CaSnO3 (space group Pnma) / DFT (r2SCAN) / change of the mean refractive index with pressure: -3.18 10⁻³ per GPa / largest stress-optic coefficient: 3.34 per TPa / largest acousto-optic figure of merit for longitudinal sound: 1.85 10⁻¹⁵ s³/kg / largest Brillouin figure n⁷p²/ρv: 47.2 10⁻⁹ m² s/kg
TlMnF4·H2O (space group C2/c) / r2SCAN+U / volume: 12.6 Å³/atom; vs experiment: volume 12.66 Å³/atom (diffraction)